Cr5Ge (space group P4/nmm) / r2SCAN meta-GGA / volume 13.1 Å³ per atom
SnS₂ (space group P6₃/mmc) / r2SCAN+rVV10 / volume 22.8 Å³ per atom
GdAlO2 (space group P21/m) / r2SCAN meta-GGA / volume 15.8 Å³ per atom
Mn₄HgTe₄ (space group I4/mmm) / r2SCAN+rVV10 / volume 29.0 Å³ per atom
Sc₂Si₅Sb₃ (space group P3m1) / r2SCAN+rVV10 / volume 23.5 Å³ per atom
In2W2O5 (space group P21/c) / r2SCAN meta-GGA / volume 14.9 Å³ per atom
ordered Hf₀.₁₂₅Ti₀.₈₇₅ (space group P6₃/mmc) / r2SCAN meta-GGA / volume 18.2 Å³ per atom
Bi₃In₃Na₂ (space group P3m1) / r2SCAN meta-GGA / volume 32.8 Å³ per atom
Au2MoO4 (space group C2/c) / r2SCAN meta-GGA / volume 14.3 Å³ per atom
Ge₂TaSe₄ (space group P6₃/mmc) / r2SCAN+rVV10 / volume 22.4 Å³ per atom
Al₃Nb₃C (space group Fd3̄m) / r2SCAN meta-GGA / volume 14.7 Å³ per atom
MoHf₃N₆ (space group Cmc2₁) / r2SCAN meta-GGA / volume 12.1 Å³ per atom
Al₂FeLa₃O₉ (space group P3̄c1) / r2SCAN+U / volume 11.3 Å³ per atom
Mn₃NiMg₄O₈ (space group C222) / HSE06 hybrid DFT / volume 9.9 Å³ per atom
Bi₂AlNaCs₂ (space group Ibam) / r2SCAN meta-GGA / volume 39.6 Å³ per atom
Cr₂Se₃ (space group Pbcn) / r2SCAN+rVV10 / volume 19.3 Å³ per atom [experimental value: Cr2Se3 (R-3): volume 19.49 Å³/atom (diffraction)]